Calculated properties

| Crystal | Space group | Case | Method | Remark | Magnetic moment per atom [μB/atom] | observed |
|---|---|---|---|---|---|---|
| Ba4FeNiO8 | Pc, no. 7 | +2.25% biaxial strain in the (001) plane | r2SCAN+rVV10 | - | 0.4 | - |
| Co | Fm-3m | spins ferromagnetic | PBE | - | 1.7 | Co (fcc, Fm-3m): saturation moment per atom 1.7 μB (bulk phase value) |
| Al2MnTe4 | Fmm2, no. 42 | -2.4% biaxial strain in the (001) plane | r²SCAN | - | 0.0 | - |
| Ba2FeHgO4 | P4/mmm, no. 123 | - | RPBE | - | 0.4 | - |
| IrMn | Cmmm, no. 65 | - | r²SCAN | not the ground state | 2.1 | - |
| CrO6PbSr2 | Fm-3m, no. 225 | - | LDA+U | doubtful: the smearing may have much effect on the result | 0.2 | - |
| L12 Fe3Pt | - | at 12 GPa | PBEsol | doubtful | 2.0 | Fe3Pt (Cu3Au type, Pm-3m) at ambient pressure: saturation moment per atom 2.24 μB (0 K, ordered state) |
| C15 Fe2Hf | Fd-3m, no. 227 | on the lattice of LuFe2 | r²SCAN | - | 1.2 | unstrained Fe2Hf (Fd-3m): saturation moment per atom 1.12 μB (4.2 K, saturation magnetization) |
| Cr2Te3 | R-3, no. 148 | - | HSE06 | - | 0.0 | Cr2Te3 (P-31c): net moment 0.8 μB/atom (from magnetisation measurements) |
| Ge3LiMn2O9 | P-1, no. 2 | - | r²SCAN | - | 0.6 | - |
| tetragonal CeO4V | I41/amd, no. 141 | - | r²SCAN | - | 0.2 | - |
| bcc Fe | Im-3m | - | PBEsol | - | 2.2 | saturation moment per atom 2.22 μB (magnetization) |